formula & symmetry & case & method & remark & result & experimental value \\
\hline
trirutile Ta₂VO₆ & - & titanium on the vanadium site (Ti(V)), 1 of 4 replaced & r2SCAN meta-GGA & not the ground state & lattice parameter along the a axis 4.776 Å; c lattice constant 9.112 Å; average distance from the dopant site to its 6 nearest neighbors 2.090 Å; ΔV/V (per-atom volumes) 0.167 % & - \\
Rh₂CuSi & Fm-3m & palladium on the rhodium site (Pd(Rh)), 1 of 16 replaced & r2SCAN meta-GGA & - & lattice parameter along the a axis 5.846 Å; average distance from the dopant site to its 8 nearest neighbors 2.557 Å; ΔV/V (per-atom volumes) 0.326 % & - \\
BaPdTe & P63/mmc & - & r2SCAN meta-GGA & - & lattice parameter along the a axis 4.726 Å; c lattice constant 9.123 Å & - \\
Ta₂NbCo₉ & R-3m & - & DFT (PBEsol) & - & lattice parameter along the a axis 5.091 Å; c lattice constant 18.51 Å; calculated density 11.81 g/cm^3; average nearest-neighbor distance 2.460 Å; minimum nearest-neighbour distance 2.404 Å & - \\
AlSe & P6₃mc & - & r2SCAN+D3(BJ) & - & lattice parameter along the a axis 3.742 Å; c lattice constant 32.86 Å & - \\
Zr₂Ir₆B & Fm-3m & - & r2SCAN meta-GGA & - & lattice parameter along the a axis 8.084 Å; calculated density 16.93 g/cm^3; average nearest-neighbor distance 2.258 Å; average bond length from Zr to its 12 closest atoms 2.859 Å & a = 7.99 Å (powder, X-ray diffraction) \\
Mg₂Ti₃AlS₈ & R-3m & silver on the magnesium site (Ag(Mg)), 1 of 4 replaced & r2SCAN meta-GGA & - & lattice parameter along the a axis 7.251 Å; c lattice constant 18.11 Å; average distance from the dopant site to its 4 nearest neighbors 2.449 Å; ΔV/V (per-atom volumes) -0.233 % & - \\
Ti4AlSiC2 & P-6m2 & - & r2SCAN meta-GGA & - & lattice parameter along the a axis 3.050 Å; c lattice constant 13.26 Å & - \\
In₂GaN₃ & R3 & - & r2SCAN meta-GGA & - & lattice parameter along the a axis 5.927 Å; c lattice constant 16.68 Å & - \\
Ta₅WAl₂C₄ & P-3m1 & - & r2SCAN meta-GGA & - & lattice parameter along the a axis 3.081 Å; c lattice constant 19.13 Å & - \\
NiAl3 & Pnma & Pd substituting for Ni, 1 in 8 & r2SCAN meta-GGA & - & lattice parameter along the a axis 6.640 Å; b lattice parameter 7.331 Å; c lattice constant 4.786 Å; average distance from the dopant site to its 9 nearest neighbors 2.553 Å; ΔV/V (per-atom volumes) 1.688 % & - \\
perovskite YTiO₃ & Pnma & - & r2SCAN meta-GGA & - & lattice parameter along the a axis 5.709 Å; b lattice parameter 7.596 Å; c lattice constant 5.305 Å & a = 5.689, b = 7.609, c = 5.335 Å (293 K, diffraction, on the paper's own axes) \\